Simulation summary

Compound; Space group; System; experimental value; Functional; Cell volume per atom [Å3/atom]
ZnP2 (zinc diphosphide); #160; under biaxial strain of +0.5% in the (11-20) plane; unstrained ZnP2 (P41212): volume 19.99 Å³/atom (diffraction); PET-OMAD-S (machine-learned potential); 15.7